- CdPSe3, sheet, +2% biaxial strain in its plane: GGA-PBEsol softest optical mode frequency at q = 0 (negative if unstable) 11.43 cm⁻¹
- Zr$_{3}$NbC$_{4}$ (R$\bar{3}$m), (0001)-plane biaxial strain: +2%, cell clamped out of plane: DFT-LDA near-Fermi-level density of states (DOS, window half-width ≈ 0.2 eV) 0.284 states/eV per atom
- HgCd4S5 (R3m): Stillinger-Weber (force field) softest optical mode frequency at q = 0 (negative if unstable) 44.42 cm⁻¹
- cobalt (Co) (Fm$\bar{3}$m), under 10 GPa: GGA-PBE net magnetic moment μ 1.61 μB per atom [measured: Co (β, Fm-3m) at ambient pressure: saturation moment per atom 1.751 μB]
- Ti$_{3}$NbNi$_{2}$Al$_{6}$ (P2/m): PET-OMat-S (machine-learned potential) softest optical mode frequency at q = 0 (negative if unstable) 80.26 cm⁻¹
- Mn$_{3}$IrO (P$\bar{4}$m2): GGA-PBE crystal density 10.10 g/cc, ⟨d$_{NN}$⟩ 2.109 angstrom, cell length a 3.877 angstrom, unit cell dimension c 8.160 angstrom, ⟨d⟩ from the O site to its 6 NNs 1.980 angstrom
- RuW2NbO8 (Cmmm), +3% uniaxial strain along [001]: PET-OMAD-S (machine-learned potential) atomic volume 11.2 Å³ per atom
- Sc$_{5}$GaN$_{6}$ (C2/m): MACE-MPA-0 (machine-learned potential) bulk modulus K 197 GPa
- ordered Ga$_{1.5}$Al$_{0.5}$NAs (Cmm2), -0.5% (001) biaxial strain: MACE-MPA-0 (machine-learned potential) (remark: doubtful: it relaxed to a cell whose proportions differ from the given one's by over 8%) E(ε) − E(0) 0.204 meV per atom, mean in-plane normal stress in the tension-positive convention -0.398 GPa
- Fe$_{4}$Co$_{3}$Ni (I4/mmm), -1.2% (100) biaxial strain: EAM (force field) atomic volume 11.2 Å³ per atom
- AlPb$_{2}$NbO$_{6}$ (Pmm2): GGA-PBE atomic volume 12.7 Å³ per atom
- ordered Ge$_{0.5}$Si$_{5.5}$C (R3m), +2.4% (0001) biaxial strain: TPSS near-Fermi-level density of states (DOS, window half-width ≈ 0.4 eV) 0.086 states/eV per atom
- rock-salt GeS (Fm-3m): MS2 atomic volume 19.5 Å³ per atom [measured: GeS (Pnma): volume 20.54 Å³/atom (diffraction)]
- ordered Mg$_{0.25}$Cd$_{0.125}$Zn$_{0.625}$S (R3m): LAK harmonic mean of the directional hole effective masses 0.748 mₑ
- silicon carbide (SiC) (P6$_{3}$/mmc), under 10 GPa: WC near-Fermi-level density of states (DOS, window half-width ≈ 0.2 eV) 0.113 states/eV per atom, H − H$_{ZB}$ 600.0 meV per atom
- cubic strontium hafnate, under 8 GPa: HSE06@PBE computed lowest direct band-gap energy E$_{dir}$ 5.883 eV [measured: SrHfO3 (Pnma): band gap 6.1 eV (film, spectroscopic ellipsometry)]
- ordered Zr$_{0.5}$Ti$_{0.5}$O$_{2}$ (Pmma), -4.5% (001) biaxial strain: r²SCAN (remark: without LO-TO splitting) ω$_{max}$(Γ) 761 cm⁻¹ [measured: unstrained Zr0.5Ti0.5O2 (alloy, Pbcn): highest zone-centre phonon 799 cm⁻¹ (Raman spectroscopy)]
- Hf2ZrTiO8 (Cm): r²SCAN harmonic mean of the directional hole effective masses 2.911 mₑ
- zincblende boron nitride: GGA-PBE (remark: doubtful: it includes the strain energy of another functional's geometry) structural energy difference relative to the P63/mmc form 56.75 meV per atom
- Ca2ScNbO6 (I4/m): CHGNet 0.3.0+D3(BJ) (machine-learned potential) (remark: without LO-TO splitting) ω$_{max}$(Γ) 853 cm⁻¹
- ordered Hf$_{0.5}$Ti$_{0.5}$O$_{2}$ (P$\bar{4}$2$_{1}$m): GGA-PBE cell length a 4.763 angstrom, unit cell dimension c 6.214 angstrom, crystal density 6.840 g/cc, ⟨d$_{NN}$⟩ 1.985 angstrom, minimum first-shell distance around Ti 1.946 angstrom, longest Ti bond length in the first coordination shell 2.036 angstrom [measured: Hf0.5Ti0.5O2 (Pbcn): density 7.21 g/cm³]
- CuAu-I Al$_{0.5}$Ga$_{0.5}$As, +1.5% (110) biaxial strain: GGA-PBE atomic volume 24.0 Å³ per atom
- Pd$_{2}$AuBi (Fm$\bar{3}$m): r²SCAN near-Fermi-level density of states (DOS, window half-width ≈ 0.2 eV) 0.339 states/eV per atom, average Fermi velocity 8.557 10⁵ m/s
- AlBAs$_{2}$ (P3m1): PET-MAD-S 1.6 (machine-learned potential) (remark: doubtful: it includes the strain energy of another functional's geometry) formation enthalpy 0.20 eV/atom